Calculated properties

YAsP4 [P21/m] by G0W0 with spin-orbit coupling => calculated band gap 0.82 eV
trigonal indium(III) sulfide by DFT-HSE06 => calculated band gap 1.42 eV [measured: In2S3 (γ, P-3m1): optical gap = 1.88 eV (300 K, As-doped, absorption)]
HgY4Se2 [Cmcm] by DFT-HSE06 => calculated band gap 0.00 eV
Hf23TiN12 [Pmm2] by DFT-r2SCAN => calculated band gap 0.00 eV
Os2Bi2O7 [Fd-3m] by DFT-PBEsol => calculated band gap 0.00 eV
Zn2CdO3 [Cc] by DFT-HSE06 => calculated band gap 1.72 eV
Ti3Ca2O8 [C2/m] by HSEsol => calculated band gap 4.47 eV
O3-NaRhO2 [R-3m] by DFT-HSE06 => calculated band gap 3.22 eV [measured: band gap = 1.8 eV (298 K, UV-vis diffuse reflectance)]
Mg3Se2S [Cc] by DFT-HSE06 => calculated band gap 3.85 eV
AlAuCd2Se4 [I-42m] by DD-RSH-CAM with spin-orbit coupling => calculated band gap 1.61 eV
CaZrO3 (calcium zirconate) [R3c] by DFT-r2SCAN => calculated band gap 4.98 eV
PbGaZnSb3 [Imm2] by r2SCAN+rVV10 => calculated band gap 0.00 eV
Sc7Al8WF48 [R-3] by DFT-HSE06 => calculated band gap 3.90 eV
Ir5La7 [C2/m] by r2SCAN+rVV10 => calculated band gap 0.00 eV
NbSc4Cs4P7S28 [P1] by HSEsol => calculated band gap 2.80 eV
Hf7MnBa16O32 [P4/mmm] by DFT-r2SCAN => calculated band gap 2.15 eV